Benchmark for TmPt (Pnma)

Formation energy
- calculated, r2SCAN meta-GGA: -1.443 eV/atom
- expt.: -242 kJ/mol, or -1.254 eV/atom (formation enthalpy, powder, direct synthesis calorimetry)